First-principles data

PET-MAD-S 1.6 (machine-learned potential) run on PtBi2 (space group P31m), -1% biaxial strain in the (0001) plane finished: volume = 26 Å³ per atom; vs experimental value: unstrained PtBi2 (Pa-3): volume = 25.09 Å³/atom (diffraction)
DFT (LDA) run on ordered In0.5Ga0.5S (space group I222) finished: volume = 22 Å³ per atom
DFT-PBEsol run on cobalt pentlandite (Co9S8), ε_[001] = -1%, uniaxial finished: volume = 13 Å³ per atom; vs experimental value: unstrained Co9S8 (Fm-3m): volume = 14.39 Å³/atom (diffraction)
PBE+U run on Cr3LaCaO7 (space group P21) finished: volume = 13 Å³ per atom
rev-vdW-DF2 run on ScGe2SbTe5 (space group P3m1), pressure: 2 GPa finished: volume = 28 Å³ per atom
PET-OMAD-S (machine-learned potential) run on δ-SnAu finished: volume = 22 Å³ per atom; vs experimental value: volume = 22.35 Å³/atom (diffraction)
PET-OMAD-S (machine-learned potential) run on Hf2SrCaO6 (space group P4/mmm), pressure: 12 GPa finished: volume = 13 Å³ per atom
PET-OMAD-S (machine-learned potential) run on rhombohedral Sb finished: volume = 30 Å³ per atom; vs experimental value: volume = 30.20 Å³/atom (diffraction)
PET-OMAD-S (machine-learned potential) run on Be4TeO7 (space group F-43m), ε_biax = -0.5% in the (111) plane finished: volume = 9 Å³ per atom; vs experimental value: unstrained Be4TeO7 (F-43m): volume = 9.06 Å³/atom (diffraction)
MEAM (force field) run on Cu2Ni (space group I4/mmm) finished: volume = 11 Å³ per atom
PBE+U run on NbNi3Na2O8 (space group R-3m) finished: volume = 12 Å³ per atom
DFT-PBEsol run on GaB4N5 (space group R3m) finished: volume = 7 Å³ per atom
PET-OMat-S (machine-learned potential) run on Hf2Ti2C3N (space group R-3m), -1% biaxial strain in the (0001) plane finished: volume = 11 Å³ per atom
DFT-PBEsol run on FeNi (space group Pm-3m) finished: volume = 11 Å³ per atom; vs experimental value: FeNi (P4/mmm): volume = 11.49 Å³/atom (diffraction)
GFN1-xTB (tight binding) run on NbWMo2Se8 (space group P-6m2), +0.75% uniaxial strain along [1-100] (remark: doubtful: it relaxed to a cell whose proportions differ from the given one's by over 8%) finished: volume = 19 Å³ per atom
PET-OMAD-S (machine-learned potential) run on Ti6C5 (space group C2/m) finished: volume = 11 Å³ per atom